L12 LaPd₃ by PBEsol => volume 17.9 Å3/atom [lab value: volume 18.85 Å³/atom (diffraction)]
Cl₅KSn₂ [Fmmm, #69] by r2SCAN => lattice parameter along the a axis 11.36 Å, cell parameter along the b axis 11.36 Å, unit-cell edge length c 14.05 Å
defect chalcopyrite Ga₂Se₄Zn [I4̄, #82] by PBEsol => static k value 11.0
GeSe, nanosheet by HSE06 => valence band maximum below the vacuum level 4.35 eV
rock-salt TiC [Fm-3m], Sc substituting for Ti, 1 in 16 by r2SCAN => lattice parameter along the a axis 4.352 Å, avg. dopant–NN distance (6 neighbors) 2.231 Å, relative change in mean atomic volume 1.335 %
CNTa₂(112̄0) slab [P3m1, #156], 9.7 Å film by PBEsol => workfunction 4.00 eV
Ag₄CGeS₆(010) slab [Cm, #8], 5.9 Å film by SevenNet-0 (machine-learned potential) => surface formation energy 0.06 J m-2
rock-salt PbSe [Fm-3m], (001) surface, 15.4 Å film by r2SCAN => valence band maximum below the vacuum level 4.58 eV
GeSi3O8 [Cmmm], Sb substituting for Si (site 1 of 2), 1 in 6 by HSE06 (remark: doubtful) => total magnetic moment per cell 0.000 μB, largest single-site spin moment (m_max) 0.000 μB
PtS2 [P-3m1], sheet, 1 layer by optB88-vdW => ΔHf -0.47 eV per atom
VCrCl6 [R3], sheet, 1 layer by rev-vdW-DF2 => ΔHf -1.28 eV per atom
Ag4TiS4 [I-42m], (100) surface, 5.9 Å film by PBE => computed band gap Eg 1.34 eV